Calculated properties

## BiSbTe3 (space group R3m), sheet, 2 layers
PBEsol+D3(BJ) results
remark: doubtful: it includes the strain energy of another functional's geometry
cleaving energy: 0.73 J/m²

## Li$_{4}$ZnCd$_{3}$As$_{4}$ (space group P$\bar{4}$3m, No. 215), neutral lithium-site vacancy ($\mathrm{V_{Li}}$) (4-fold site), 24-atom cell, from the pure elements
PW91 results
remark: doubtful: it includes the strain energy of another functional's geometry
defect formation energy: 1.66 eV

## Al6As5P (space group Cm)
DFT (PBE) results
volume: 23.0 Å3/atom

## 2H-cadmium iodide (space group P$\bar{3}$m1, No. 164)
MS2 results
calculated energy band gap: 2.63 eV
expt.: band gap 3.48 eV (an indirect gap, at 77 K, by optical absorption, on a single crystal)

## LiC (space group Immm, No. 71)
DFT (PBEsol) results
a-axis lattice constant: 3.598 angstrom
b-axis lattice constant: 4.838 angstrom
expt.: a = 3.656, b = 4.834, c = 5.442 Å (single crystal, powder X-ray diffraction, on the paper's own axes)

## CuAl$_{3}$(1 1 1) surface (space group Pm$\bar{3}$m, No. 221), 4.5 Å film
DFT (PBEsol) results
work function φ: 4.31 eV

## HfZrGe$_{2}$O$_{8}$ (space group P422, No. 89)
revTPSS results
remark: doubtful
orientationally averaged effective hole mass (harmonic average): 2.041 m_0

## monoclinic yttrium niobate(0 1 0) surface, 10.9 Å film
r2SCAN meta-GGA results
average distance from each atom to its closest neighbor: 1.929 angstrom
height difference between the highest and lowest nuclei in the film: 10.13 angstrom
shortest interatomic distance: 1.836 angstrom

## GaVSe4 (space group C2)
DFT (PBE) results
calculated energy band gap: 0.00 eV

## AlFe$_{2}$Si(1 1 0) surface (space group Fm$\bar{3}$m, No. 225), 3.9 Å film
DFT (PBEsol) results
remark: doubtful
D(E) averaged from about 0.2 eV below to about 0.2 eV above E$_{F}$: 2.158 states/eV per atom

## gallium(II) sulfide (GaS) (space group R$\bar{3}$m, No. 166), atomically thin sheet, 1 layer
PBE+D4 results
remark: doubtful: it includes the strain energy of another functional's geometry
ΔH$_{f}$: -0.66 eV per atom

## MnP-type PdSi (space group Pnma), (100) surface, 8.4 Å film
PW91 results
remark: doubtful: it includes the strain energy of another functional's geometry
E$_{surf}$: 1.45 J/m²

## Ga4Se3S (space group P3m1), neutral Ga vacancy (site 1 of 4), 32-atom cell, from the pure elements
DFT-LDA results
remark: doubtful: it includes the strain energy of another functional's geometry
defect formation energy: 2.31 eV

## tungsten ditelluride (WTe$_{2}$) (space group R3m, No. 160), atomically thin sheet, 2 layers
rVV10 results
remark: doubtful
electron affinity (EA): 3.88 eV

## Y$_{2}$AsPO$_{8}$ (space group I$\bar{4}$m2, No. 119)
DFT (PBE) results
bulk modulus: 126 GPa

## 1T-platinum diselenide
DFT (PBE) results
D(E) averaged from about 0.2 eV below to about 0.2 eV above E$_{F}$: 0.229 states/eV per atom
average band velocity magnitude at E$_{F}$: 4.573 10⁵ m/s

## InGaAsSb (space group Pmm2, No. 25), tin incorporated on the gallium sublattice ($\mathrm{Sn_{Ga}}$), 1 in 8
DFT (PBEsol) results
remark: doubtful
energy of substitution: 0.61 eV

## W$_{2}$MoTaN$_{4}$ (space group P3m1, No. 156)
DFT (PBEsol) results
D(E) averaged from about 0.2 eV below to about 0.2 eV above E$_{F}$: 0.322 states/eV per atom

## zinc silicon nitride (ZnSiN$_{2}$) (space group R3m, No. 160), (11$\bar{2}$0) surface plane, 7.7 Å film
DFT (PBE) results
valence band maximum below the vacuum level: 5.52 eV

## NbOBrI (space group C2, No. 5), atomically thin sheet, 2 layers
PBE+D2 results
valence band maximum below the vacuum level: 5.51 eV

## Cu2GeSe3 (space group Cc), (010) surface, 6.0 Å film
DFT (PBE) results
work function φ: 5.19 eV

## Ru$_{2}$NbVO$_{8}$ (space group Immm, No. 71)
DFT (PBEsol) results
magnetic moment per atom: 0.09 Bohr magnetons per atom

## Zn$_{2}$SeTe (space group P$\bar{4}$m2, No. 115), neutral selenium antisite on the tellurium site ($\mathrm{Se_{Te}}$), 32-atom cell, from the pure elements
DFT (PBEsol) results
defect formation energy: -0.55 eV

## NaLiAg$_{8}$Cl$_{10}$ (space group P$\bar{1}$, No. 2)
RPBE results
remark: doubtful: it includes the strain energy of another functional's geometry
ΔH$_{f}$: -0.67 eV per atom